Simulation summary

When Sr2Pt2Ge in No. 15 is calculated with r2SCAN meta-GGA, the volume is 23 Å³/atom.
We ran r2SCAN meta-GGA on YPtBi in F-43m and found that its volume is 25 Å³/atom.
We ran r2SCAN meta-GGA on dolomite-type MgSn(BO3)2 and found that its volume is 10 Å³/atom. Experiment gives MgSn(BO3)2 (R-3) a volume of 9.55 Å³/atom (diffraction).
We ran r2SCAN meta-GGA on Ga3Se in No. 166 and found that its volume is 20 Å³/atom.
We ran r²SCAN+U on potassium ferrate(V) in No. 62 and found that its volume is 17 Å³/atom. As measured, K3FeO4 (Pnma) has a volume of 17.15 Å³/atom (diffraction).
When Ni5(PO4)4 in No. 2 is calculated with r²SCAN+U, the volume is 11 Å³/atom.
When NiMnF6 in No. 148 is calculated with r²SCAN+U, the volume is 11 Å³/atom.
We ran r2SCAN meta-GGA on Tc2Co3Al in No. 65 and found that its volume is 13 Å³/atom.
When Ag2Al2Te3S in No. 5 is calculated with HSE06+D3, the volume is 27 Å³/atom.
We ran r²SCAN+rVV10 on In5As3S3 in No. 25 and found that its volume is 28 Å³/atom.
When HfRhZn in Pnma is calculated with r2SCAN meta-GGA, the volume is 16 Å³/atom.
When CaCuSb in No. 194 is calculated with r²SCAN+rVV10, the volume is 23 Å³/atom. Experiment gives CaCuSb (P63/mmc) a volume of 23.29 Å³/atom (diffraction).
When FeIrO4 in No. 109 is calculated with r²SCAN+U, the volume is 11 Å³/atom.
When P2TeSe2 in No. 12 is calculated with r²SCAN+rVV10, the volume is 25 Å³/atom.
We ran r2SCAN meta-GGA on Mg3FeO6 in No. 1 and found that its volume is 10 Å³/atom.
We ran r2SCAN meta-GGA on ditantalum nitride in No. 164 and found that its volume is 13 Å³/atom.